{"compound": "GaMnB", "space_group": "Cmmm, no. 65", "system": "(110) slab, thickness t = 8.3 Å", "method": "HSE06", "electronic density of states near the Fermi level (within about 0.2 eV) [states/eV per atom]": 0.273, "spin polarization ratio near the Fermi energy [%]": -26.85, "max. atomic spin moment m_s [Bohr magnetons]": 3.305}
{"compound": "ordered W₀.₅Mo₀.₅Ge₂", "space_group": "P4/mmm, no. 123", "system": "(110) slab, thickness t = 11.7 Å", "method": "PBEsol", "electronic density of states near the Fermi level (within about 0.2 eV) [states/eV per atom]": 0.627}
{"compound": "ordered Hf₀.₅Ti₃.₅CN", "space_group": "Pmm2, no. 25", "system": "P_C (site 2 of 2), substituted fraction x = 1/8", "method": "r2SCAN", "unit-cell parameter a [Å]": 3.135, "lattice parameter b [Å]": 7.061, "c [Å]": 7.233, "average distance from the dopant site to its 6 nearest neighbors [Å]": 2.308, "ΔV/V (per-atom volumes) [%]": 1.979}
{"compound": "Rh5Ni2", "space_group": "I4/mmm", "system": "neutral Ni-on-Rh antisite (site 3 of 3), 35-atom cell, Rh-rich", "method": "PBEsol", "defect formation enthalpy ΔH_f [eV]": 0.07}
{"compound": "AlB2-type UB₂", "lab value": "volume 11.28 Å³/atom (diffraction)", "method": "PBEsol", "atomic volume [A^3/atom]": 10.7}
{"compound": "MgPbSSe", "space_group": "P-6m2", "system": "neutral S-on-Se antisite, 32-atom cell", "method": "mTASK", "computed widest DOS gap near the Fermi level E_F [eV]": 1.763, "computed electronic gap between occupied and empty levels [eV]": 1.763}
{"compound": "Co₈Nb₂TaTi", "space_group": "P-4m2, no. 115", "system": "Pb_Nb, substituted fraction x = 1/4", "method": "LDA", "remark": "doubtful", "total magnetic moment per cell [Bohr magnetons]": 0.722}
{"compound": "Sn₄Co", "space_group": "P4/nbm, no. 125", "system": "(100) slab, thickness t = 12.4 Å", "method": "HSE06", "remark": "doubtful", "electronic density of states near the Fermi level (within about 0.2 eV) [states/eV per atom]": 0.327}
{"compound": "perovskite SnSrO₃", "space_group": "Pnma, no. 62", "system": "H_O (4-fold site), substituted fraction x = 1/24", "method": "r2SCAN", "unit-cell parameter a [Å]": 5.775, "lattice parameter b [Å]": 8.102, "c [Å]": 5.752, "average distance from the dopant site to its 2 nearest neighbors [Å]": 2.079, "ΔV/V (per-atom volumes) [%]": 1.518}
{"compound": "Pb₇S₅SeTe", "space_group": "Imm2, no. 44", "system": "neutral Te_Pb (site 7 of 7), 28-atom supercell, elemental reference states", "method": "SevenNet-0 (machine-learned potential)", "defect formation enthalpy ΔH_f [eV]": 1.61}
{"compound": "Ca2MgWN4", "space_group": "Pmn21", "method": "PET-MAD-S 1.6 (machine-learned potential)", "formation enthalpy [eV per atom]": -1.20}
{"compound": "Au6AgSn8", "space_group": "R-3", "system": "(0001) surface, 12.5 Å film", "method": "HISS", "electronic density of states near the Fermi level (within about 0.2 eV) [states/eV per atom]": 0.385}